Computed values

Zn2N (Ia-3) by r2SCAN meta-GGA => calculated bandgap energy 0.00 eV
Hf3Se4 (Pnnm) by r²SCAN+rVV10 => calculated bandgap energy 0.00 eV
CoAgSnGe2 (Pmmn), no spin by r2SCAN meta-GGA => calculated bandgap energy 0.00 eV
AlCr$_{6}$Lu$_{2}$N$_{9}$ (R$\bar{3}$) by HSE06 hybrid DFT => calculated bandgap energy 2.55 eV
Be$_{4}$Ge$_{5}$Sb$_{6}$Te (F$\bar{4}$3m) by r2SCAN meta-GGA => calculated bandgap energy 0.00 eV
bismuth chromite (R3c) by HSE06 hybrid DFT => calculated bandgap energy 3.38 eV [lab value: BiCrO3 (monoclinic distorted perovskite, C2/c): band gap = 1.4 eV (powder, soft X-ray emission and absorption)]
cubic distrontium silicide (Fm$\bar{3}$m) by HSE06 hybrid DFT => calculated bandgap energy 0.77 eV
BrGaIn$_{2}$Te$_{4}$ (C2) by r²SCAN+rVV10 => calculated bandgap energy 1.32 eV
AgO$_{8}$P$_{2}$Zn$_{2}$ (I4cm) by HSE06 hybrid DFT => calculated bandgap energy 2.18 eV
Be$_{4}$C$_{2}$NSc (R3m) by HSE06 hybrid DFT => calculated bandgap energy 1.27 eV
monoclinic Br6 Cs2 Er1 In1 (P21/c) by HSEsol (remark: 4f levels left out) => calculated bandgap energy 3.82 eV
CsI$_{2}$Rb$_{2}$ (P4/nmm) by rev-vdW-DF2 => calculated bandgap energy 0.00 eV
CaGeP2 (I-42d) by r²SCAN+rVV10 => calculated bandgap energy 1.01 eV
orthorhombic germanium(II) sulfide by HSE06 hybrid DFT => calculated bandgap energy 1.69 eV [lab value: band gap = 1.8 eV (300 K)]
AlBBeMnO$_{6}$ (C2) by HSE06 hybrid DFT => calculated bandgap energy 3.11 eV
Cu$_{3}$Li$_{4}$Na$_{7}$SnTe$_{9}$ (C222$_{1}$) by HSEsol => calculated bandgap energy 1.11 eV